DFT results

crystal	symmetry	system	functional	result	measured
ordered Sr0.5Ca0.5S	R-3m, #166	under biaxial strain of +3% in the (10-10) plane	DFT (r2SCAN)	calculated minimum direct band gap 3.431 eV	-
SnCd3S4	I-42m, #121	lattice parameters set to Cd3SnSe4 values	hybrid DFT (HSE06)	calculated minimum direct band gap 2.404 eV	-
TaSn2ScO6	Amm2, #38	-	DFT-PBEsol	calculated minimum direct band gap 2.428 eV	-
CaF2	Fm-3m, #225	initial structure: fluorite	hybrid DFT (HSE06)	calculated minimum direct band gap 9.609 eV	smallest direct gap = 12.1 eV (far-UV reflectance)
cinnabar (HgS)	P3221	-3% biaxial strain in the (10-10) plane	mTASK	calculated minimum direct band gap 2.301 eV	unstrained HgS (α (cinnabar, hexagonal), P3121): band gap = 2.0 eV
KO	P6_3/mmc, #194	-	DFT-PBEsol	calculated minimum direct band gap 2.261 eV	-
hexagonal La2O3	P-3m1	+2.4% biaxial strain in the (10-10) plane	LDA (VWN)	calculated minimum direct band gap 3.826 eV	La2O3 (C-form, Ia-3): optical gap = 5.6 eV (film, onset of strong absorption, UV absorption edge)
ZnKCl3	Cmc2_1, #36	-	HSE06+D3(BJ)	calculated minimum direct band gap 5.426 eV	-
ordered Ga0.75Al0.25P	P-4m2, #115	under biaxial strain of -0.75% in the (001) plane	LAK	calculated minimum direct band gap 2.404 eV	-
Sn2GeS5Se	P3m1, #156	lattice parameters set to Sn2PtS5Se values	hybrid DFT (HSE06)	calculated minimum direct band gap 1.347 eV	-
CuGePS	R3m	-	hybrid DFT (HSE06)	calculated minimum direct band gap 0.649 eV	-
PtSnTiS6	P3m1, #156	under +1.8% shear between [1-100] and [11-20]	r2SCAN+D3(BJ)	calculated minimum direct band gap 0.601 eV	-
ZrPt2O6	P-31m	-	B3LYP	calculated minimum direct band gap 3.515 eV	-
Al2TeSe4	I4/m, #87	-3% axial strain in the [110] direction	DFT (r2SCAN)	calculated minimum direct band gap 2.058 eV	-
beta-InSe	P63/mmc	+1% uniaxial strain along [1-100]	HSE06+D3	calculated minimum direct band gap 1.194 eV; energy difference ΔE with respect to the unstrained lattice 0.540 meV/atom; uniaxial stress σ (positive in tension) 0.578 GPa	unstrained InSe (P63/mmc): band gap = 1.34 eV (12 K, photoluminescence)
Cu2CdSnSSe3	Cm	+3% uniaxial strain along [010], other dimensions held	hybrid DFT (HSE06)	calculated minimum direct band gap 0.715 eV; energy difference ΔE with respect to the unstrained lattice 6.618 meV/atom; uniaxial stress σ (positive in tension) 2.969 GPa	-
AuCN	P6mm, #183	-	HSE06+D3	calculated minimum direct band gap 2.925 eV	-
ordered SrTe0.25Se0.75	Pmmm, #47	-	r2SCANh+SOC	calculated minimum direct band gap 2.769 eV	-
Sc3In3Ga2N8	P2/m	-1.2% biaxial strain in the (010) plane	DD-r2SCANH	calculated minimum direct band gap 2.854 eV	-
ordered Sn0.125Si0.875	Pmm2, #25	-	HSE12	calculated minimum direct band gap 1.154 eV	-
Ba2AgAsO6	I4/m	-	hybrid DFT (HSE06)	calculated minimum direct band gap 1.785 eV	-
AuCs2Br	R-3m, #166	-	DFT-PBEsol	calculated minimum direct band gap 3.166 eV	-
Si3Ge7	R3m	-1% biaxial strain in the (0001) plane	hybrid DFT (HSE06)	calculated minimum direct band gap 1.276 eV; energy difference ΔE with respect to the unstrained lattice 2.787 meV/atom; avg. in-plane stress (+ = tension) -2.063 GPa	-
Bi2Mg4AsPO12	Amm2, #38	under 6 GPa pressure	M06-SX	calculated minimum direct band gap 5.460 eV	-
PbCd2S2Te	P3m1, #156	-	DFT (r2SCAN)	calculated minimum direct band gap 0.808 eV	-
TiLi2Na2O4	C2/m, #12	lattice parameters set to Na2Li2HfO4 values	RS-DDH+SOC	calculated minimum direct band gap 5.404 eV	-
SnPb4Te5	R-3m, #166	(0001)-plane biaxial strain: -3%, cell clamped out of plane	hybrid DFT (HSE06)	calculated minimum direct band gap 0.777 eV	Pb0.8Sn0.2Te (alloy, Fm-3m): band gap = 0.21 eV (300 K, p-type, electrolyte contact, near-surface region, capacitance-voltage extrapolation)
Ag2Ga2SeSTe2	C2	+1% biaxial strain in the (001) plane, other dimensions held	WC	calculated minimum direct band gap 0.319 eV	-
CdSr2O3	I4/mmm, #139	under 4 GPa pressure	AM05	calculated minimum direct band gap 1.875 eV	-
Sr2RbO6At	R-3, #148	-	HISS+SOC	calculated minimum direct band gap 4.497 eV; hole eff. mass (directional harmonic avg.) 2.574 m₀	-
Cd2MgSe2Te	Cm, #8	lattice parameters set to MgZn2Se2Te values	hybrid DFT (HSE06)	calculated minimum direct band gap 2.273 eV	-
HfLi2F6	P-31m, #162	-	DD-PBE0	calculated minimum direct band gap 13.01 eV	-